Computed values

Within HSE06 hybrid DFT, GeClBr (C2/m) is found to have a calculated E_g (direct) of 3.393 eV.
C6H6Al2F2O4 (P-1) was studied in HSE06+D3, where its calculated E_g (direct) equals 4.603 eV.
Within CAM-B3LYP, GaAs5Se6Te3 (P3m1) is found to have a calculated E_g (direct) of 3.492 eV.
Within r²SCAN+D3(BJ)-ATM, C2H3N (P21/c) is found to have a calculated E_g (direct) of 7.231 eV.
the barium lead telluride BaPb2Te3 (P-3m1) was studied in DFT (PBEsol), where its calculated E_g (direct) equals 1.075 eV.
the silver zirconium chloride Ag2ZrCl6 (R-3) was studied in DFT-LDA, where its calculated E_g (direct) equals 2.589 eV.
Within HSE06 hybrid DFT, PbZrP2O8 (C2/m) (on the lattice of BaZrP2O8) is found to have a calculated E_g (direct) of 5.635 eV.
the indium gallium aluminum phosphide InGaAl3P5 (R3m) (+2.4% biaxial strain in the (0001) plane) was studied in DFT-LDA, where its calculated E_g (direct) equals 0.981 eV.
Within r2SCAN meta-GGA, Ga3AlBAs5 (R3m) (on the lattice of Ga3AlBP5) is found to have a calculated E_g (direct) of 0.536 eV.
Within r²SCAN+SOC, the niobium iridium silicide NbIrSi (F-43m) is found to have a calculated E_g (direct) of 1.134 eV.
Within DD-RSH-CAM, OsO2F4 (P61) (+1% biaxial strain in the (0001) plane) is found to have a calculated E_g (direct) of 6.134 eV.
Within HSE06+D3(BJ), Cu4HfZrSe6 (Pm) (-0.8% uniaxial strain along [010]) is found to have a calculated E_g (direct) of 1.073 eV.
Measurements on C18H12 (C2/c) at ambient pressure find an optical gap of 3.3 eV (20 K, transmission EELS). chrysene (C18H12) (at 1 GPa) was studied in HISS, where its calculated E_g (direct) equals 3.382 eV and its harmonic mean of the directional hole effective masses equals 1.611 m0.
Zn3Se2Te (I-4m2) (+2% uniaxial strain along [100]) was studied in HSE06 hybrid DFT, where its calculated E_g (direct) equals 1.958 eV, its median optical transition energy equals 6.122 eV, its strain energy per atom equals 2.121 meV per atom and its axial stress under uniaxial loading (tensile positive) equals 1.440 GPa.
Cs2HfF4Cl2 (C2/m) was studied in DD-RSH-CAM, where its calculated E_g (direct) equals 9.928 eV.
GeSiO4 (P-421m) (+0.8% biaxial strain in the (001) plane) was studied in SCAN, where its calculated E_g (direct) equals 3.615 eV.
the lithium indium gallium selenide LiInGa4Se8 (P-42m) was studied in HSE06 hybrid DFT, where its calculated E_g (direct) equals 1.905 eV.
When Li3PO4 (Pnma) is measured, the optical gap is 8.37 eV (single crystal, 78 K, optical absorption edge at K = 100 cm-1). Within HSE06 hybrid DFT, Li3PO4 (I-42m) is found to have a calculated E_g (direct) of 8.593 eV.
the tin mercury sulfide SnHg3S4 (P-43m) (+1% biaxial strain in the (001) plane) was studied in r2SCAN meta-GGA, where its calculated E_g (direct) equals 1.154 eV.
In the lab, unstrained PbWO4 (I41/a) shows an optical gap of 3.8 eV (Urbach fit of room-temperature absorption edge). Within HISS, the lead tungsten oxide PbWO4 (C2/c) (on the lattice of CeWO4) is found to have a calculated E_g (direct) of 2.867 eV.
Experiment gives Ta2O5 (Amm2) a band gap of 4.0 eV (powder, diffuse reflectance). Within HSE06 hybrid DFT, B-Ta2O5 (C2/c) is found to have a calculated E_g (direct) of 4.850 eV.
Within B1WC, the strontium calcium hafnium oxide Sr3Ca3HfO8 (C2/m) (+2% uniaxial strain along [001]) is found to have a calculated E_g (direct) of 5.281 eV.
the hafnium zirconium tin sulfide HfZrSn2S8 (P2/m) was studied in DFT-LDA (remark: doubtful: the gap is so narrow that the bands may be crossed or inverted), where its calculated E_g (direct) equals 0.559 eV.
As measured, ScV0.5P0.5O4 (alloy, I41/amd) at ambient pressure has a band gap of 3.46 eV (295 K, diffuse reflectance). Within vdW-DF3-opt2, Sc2VPO8 (I-4m2) (at 6 GPa) is found to have a calculated E_g (direct) of 2.988 eV.
In the lab, Bi2O3 (β, tetragonal, P-421c) shows a band gap of 2.58 eV. Within DSH, the bismuth oxide Bi2O3 (P31c) is found to have a calculated E_g (direct) of 2.723 eV.
PbGe7SeTe7 (Cm) (-3% uniaxial strain along [100]) was studied in HSE06 hybrid DFT (remark: doubtful: the cell's symmetry or starting geometry may have kept it from a lower structure), where its calculated E_g (direct) equals 1.031 eV.
Within DSH+SOC, C12H14N2O2S4 (P21/c) is found to have a calculated E_g (direct) of 3.472 eV.
Within B3PW91, the lanthanum lutetium scandium oxide La3LuSc2O9 (P3m1) (-3% biaxial strain in the (0001) plane) is found to have a calculated E_g (direct) of 4.931 eV.
Measurements on AgInS2 (chalcopyrite, I-42d) at ambient pressure find a band gap of 1.9 eV (direct, at unspecified low temperature, electroreflectance). Within HSE06 hybrid DFT, AgInS2 (R-3m) (at 4 GPa) is found to have a calculated E_g (direct) of 0.912 eV.
SrAg2SeTe (P3m1) was studied in DD-PBE0, where its calculated E_g (direct) equals 1.119 eV.
Within r²SCAN+D3(BJ), Cl (Cmce) (at 1.5 GPa) is found to have a calculated E_g (direct) of 2.679 eV.
Within HSE06 hybrid DFT, InB3P3As (Cm) (at 6 GPa) (remark: doubtful) is found to have a calculated E_g (direct) of 0.820 eV.